Simulation summary

At the DFT (PBEsol) level, a neutral Ga interstitial in GaAl3N4 in P3m1 (32-atom cell) shows a theoretical widest gap near the Fermi level of 1.217 eV and a theoretical gap between filled and empty levels of 0.000 eV. In experiments on Al0.75Ga0.25N (alloy, wurtzite, P63mc), the band gap is 5.25 eV (film, 300 K, deep-UV photoluminescence).

At the PBE+D3(BJ) level, C substituting for N in α-LiH2N in I-4 (25% C) shows a theoretical widest gap near the Fermi level of 1.496 eV and a theoretical gap between filled and empty levels of 1.247 eV.

According to vdW-DF-cx, a N atom occupying an O lattice site (site 2 of 3) in WO$_{3}$ in No. 14 (4.17% N-doped) has a theoretical widest gap near the Fermi level of 0.679 eV and a theoretical gap between filled and empty levels of 0.063 eV. In the lab, undoped WO3 (phase not stated) shows a band gap of 2.6 eV (direct).

According to PW91, an As atom occupying a Se lattice site in pyrite-type ZnSe$_{2}$ (1 in every 16 substituted) has a theoretical widest gap near the Fermi level of 0.738 eV and a theoretical gap between filled and empty levels of 0.000 eV.

According to r2SCAN meta-GGA, ordered Ge$_{0.375}$Si$_{0.625}$ in No. 156 has a theoretical widest gap near the Fermi level of 0.584 eV and a theoretical gap between filled and empty levels of 0.584 eV.

According to r²SCAN+rVV10, YSc$_{2}$InN$_{4}$ in No. 139 has a theoretical widest gap near the Fermi level of 1.049 eV and a theoretical gap between filled and empty levels of 1.049 eV.

At the DFT (PBE) level, the neutral In vacancy (site 2 of 2) in InAl$_{2}$Sb$_{3}$ in No. 1 (calculated in a cell of 24 atoms) shows a theoretical widest gap near the Fermi level of 0.467 eV and a theoretical gap between filled and empty levels of 0.000 eV.

At the HSE06@PBE level, a Se atom occupying a S lattice site (site 2 of 2) in 4H-ZnS (1 in every 16 substituted) shows a theoretical widest gap near the Fermi level of 3.505 eV and a theoretical gap between filled and empty levels of 3.505 eV. Experimentally, undoped ZnS (4H, P63mc) has a band gap of 3.85 eV.

At the HSE06 hybrid DFT level, the neutral H vacancy in CsCaH$_{3}$ in No. 166 (45-atom supercell, -1% in-plane biaxial strain, (111)-oriented in the ordered crystal's frame) shows a theoretical widest gap near the Fermi level of 2.829 eV, a theoretical gap between filled and empty levels of 1.096 eV, a net spin moment of the cell of 1 μB and a largest spin moment on one atom of 0.046 μB.

At the PBE0 level, a Cd atom occupying a Ga lattice site (next to 1 In and 3 Se) in ordered In$_{0.5}$Ga$_{0.5}$Se$_{0.75}$Te$_{0.25}$ in No. 156 (1 in every 8 substituted) shows a theoretical widest gap near the Fermi level of 0.724 eV and a theoretical gap between filled and empty levels of 0.000 eV.

At the r2SCAN meta-GGA level, beta-RuP$_{4}$ shows a theoretical widest gap near the Fermi level of 1.335 eV and a theoretical gap between filled and empty levels of 1.335 eV. In experiments on it, the band gap is 0.64 eV (h, triclinic, powder, 400 to 550 K, thermal gap, twice the resistivity activation energy, resistivity vs temperature).

At the HSE06@PBE level, ordered Hf$_{0.5}$Zr$_{0.5}$SiO$_{4}$ in No. 119 shows a theoretical widest gap near the Fermi level of 6.798 eV and a theoretical gap between filled and empty levels of 6.798 eV.

At the DFT (PBEsol) level, a Na atom occupying a Pb lattice site (site 3 of 3) in Pb$_{6}$SeTe$_{5}$ in No. 164 (1 in every 18 substituted) shows a theoretical widest gap near the Fermi level of 0.676 eV and a theoretical gap between filled and empty levels of 0.000 eV.

At the HSE06@PBE level, In$_{2}$GeSiO$_{7}$ in No. 8 shows a theoretical widest gap near the Fermi level of 4.197 eV and a theoretical gap between filled and empty levels of 4.197 eV.

According to HSE06 hybrid DFT, a neutral Te vacancy (next to 1 Hg and 3 Zn) in HgZn2SeTe2 in Cm (under +4.5% of biaxial strain in the (10-10) plane (on the ordered crystal's own axes), 24-atom cell) has a theoretical widest gap near the Fermi level of 1.312 eV and a theoretical gap between filled and empty levels of 1.312 eV.

At the DFT-LDA level, a neutral N vacancy (site 1 of 3) in Sc3In2N5 in C2/m (30-atom cell) shows a theoretical widest gap near the Fermi level of 1.017 eV and a theoretical gap between filled and empty levels of 0.000 eV.